Computed values

SrO₂ (I4/mmm), lattice parameters set to BaO₂ values by DFT (LDA) -> calculated Eg (direct) 2.558 eV
MgAgCd₂ (Fm3̄m) by DFT-PBE -> crystal density 7.343 g/cm3, average nearest-neighbor distance 2.971 Å, a-axis length 6.861 Å, ⟨d⟩ from the Mg site to its 8 NNs 2.971 Å
SbIn2Bi3 (P-6m2), +1.5% biaxial strain in the (10-10) plane by DFT-PBE -> cell parameter along the c axis 12.23 Å, crystal density 8.305 g/cm3, average nearest-neighbor distance 3.173 Å, minimum distance from Sb to its nearest neighbors 3.191 Å, distance from Sb to its farthest first-shell neighbor 3.219 Å, lattice strain Δd/d0 of the (101̄0) planes -2.313 %
Cd₃Ga₂O₆ (R3m), uniaxial strain ∥ [112̄0]: -3% by DFT-PBEsol -> a-axis length 3.373 Å, cell parameter along the c axis 45.50 Å, crystal density 6.555 g/cm3, average nearest-neighbor distance 2.048 Å, minimum distance from O to its nearest neighbors 1.913 Å, distance from O to its farthest first-shell neighbor 2.250 Å
Lu₂Mn₂₁C₆ (Fm3̄m) by DFT-PBE -> maximum local spin moment 1.950 Bohr magnetons
Pr₃Ni₂₀Ge₆ (Fm3̄m) by DFT-PBE -> formation energy per atom -0.25 eV atom⁻¹
GeSiO4 (P-421m), +1% biaxial strain in the (001) plane by CHGNet 0.3.0 (machine-learned potential) -> V/N 9.0 Å³ per atom
GaPO4 (I-4) by DFT-PBEsol -> calculated energy band gap 4.80 eV; vs experiment: GaPO4 (P3121): band gap 7.1 eV
MgZn₂O₃ (P6₃mc), lattice parameters set to CdZn₂O₃ values by PBE0@PBE -> calculated Eg (direct) 3.554 eV; vs experiment: MgZn2O3 (alloy, P63mc): band gap 3.99 eV (film, optical transmission)
Si-XII, +1% isotropic strain within the (0001) plane by SCC-DFTB (tight binding) -> V/N 18.4 Å³ per atom; vs experiment: unstrained Si (Fd-3m): volume 20.02 Å³/atom (300 K, diffraction)
wurtzite GaAs (P63mc) by GW (G0W0@PBEsol) -> calculated energy band gap 1.25 eV; vs experiment: GaAs (phase not stated): band gap 1.43 eV (near room temperature)
Fe₃NiB₂ (Cmcm), +2% isotropic strain within the (001) plane by PET-OMat-S (machine-learned potential) -> V/N 9.2 Å³ per atom
MgFeF₄ (Cmmm) by DFT-PBE (remark: doubtful: it includes the strain energy of another functional's geometry) -> formation energy per atom -2.77 eV atom⁻¹
CdSnO₃ (R32) by DFT-PBE -> formation energy per atom -1.41 eV atom⁻¹
In₃GaTe₃Se (Immm), uniaxial strain ∥ [100]: +1.6% by DFT (LDA) -> mean density of states in a window of roughly ±0.2 eV centred on EF 0.427 states/eV per atom
stishovite (SiO2) (P42/mnm), +4.5% shear strain between [001] and [110] by GW (G0W0@LDA) -> calculated energy band gap 8.21 eV; vs experiment: unstrained SiO2 (P42/mnm): optical gap 8.75 eV (single crystal, 290 K, optical absorption threshold)
cubic BaZrO3 (Pm-3m), +2.25% shear strain between [001] and [110] by optB88-vdW -> calculated Eg (direct) 3.239 eV; vs experiment: unstrained BaZrO3 (cubic perovskite, Pm-3m): smallest direct gap 4.86 eV (UV-visible transmittance)
RbKZn₂F₆ (Fm3̄m) by DFT-PBE -> V/N 14.3 Å³ per atom
La₂Mn₂O₃Se₂ (I4/mmm), spin-unpolarized by DFT-PBEsol -> mean density of states in a window of roughly ±0.2 eV centred on EF 0.918 states/eV per atom
ordered Mg₀.₅Zn₀.₅O (P3m1), +3% isotropic strain within the (0001) plane by DFT-PBE -> me* 0.25 m_e
ordered Ge₀.₂₅Si₀.₇₅O₂ (Immm) by PBE0 -> calculated energy band gap 6.72 eV
AlB2-type CrB₂ (P6/mmm) by DFT-PBE -> a-axis length 2.960 Å, cell parameter along the c axis 3.031 Å, crystal density 5.314 g/cm3, average nearest-neighbor distance 1.901 Å, minimum distance from Cr to its nearest neighbors 2.284 Å, distance from Cr to its farthest first-shell neighbor 2.284 Å; vs experiment: a = 2.97, c = 3.07 Å (hexagonal), density 5.22 g/cm³ (pycnometry)
AgO (P4₂/mmc) by DFT-r2SCAN (remark: without LO-TO splitting) -> highest phonon wavenumber at q = 0 (without LO–TO splitting) 469 cm-1
Zr₄Ni₃P₈ (P4̄m2) by DFT-PBE -> crystal density 5.731 g/cm3, average nearest-neighbor distance 2.456 Å, a-axis length 3.602 Å, cell parameter along the c axis 17.61 Å, mean distance between the Zr site and its first-shell neighbors 2.804 Å
In4Sb3P (P-43m), +1.5% uniaxial strain along [110] by AM05 -> elastic strain energy 1.317 meV per atom, σ_uniaxial (tensile > 0) 0.896 GPa
Sr₅Fe₂CrO₁₀ (Fmm2) by PBE+U -> a-axis length 7.765 Å, b-axis lattice constant 17.86 Å, cell parameter along the c axis 7.791 Å
cubic perovskite PbTiO₃ by DFT-PBE -> V/N 12.5 Å³ per atom; vs experiment: PbTiO3 (P4mm): volume 12.63 Å³/atom (diffraction)
HgMg₃S₂Se₂ (P3m1) by MACE-MPA-0 (machine-learned potential) -> Voigt–Reuss–Hill shear modulus 17.44 GPa, E_VRH 46.78 GPa, C11 75.74 GPa, C12 41.99 GPa, C13 31.96 GPa, C33 78.46 GPa
WMoSe₃Te (P3m1), +1% isotropic strain within the (0001) plane by PET-MAD-S 1.6+D3(BJ) (machine-learned potential) -> V/N 22.2 Å³ per atom
ordered Hf₀.₅Zr₀.₅Se₂, isolated sheet by DFT-r2SCAN -> CBM depth below vacuum 5.07 eV
Ag2NiGeO4 (Pmm2), +1% biaxial strain in the (001) plane by DFT-PBEsol -> total magnetic moment per atom 0.08 Bohr magnetons per atom
CsLiTa2O6 (Pmm2) by DFT-PBEsol -> formation energy per atom -2.62 eV atom⁻¹